How well do first-principles methods describe CsTi2Cl7 (P2/c)?

### Volume
| source | value | notes |
|---|---|---|
| lab | 26.16 Å³/atom | diffraction |
| GGA-PBE | 28.54 Å³/atom | calculated |
| r²SCAN | 26.83 Å³/atom | calculated |
| r2SCAN+U+rVV10 | 25.87 Å³/atom | calculated |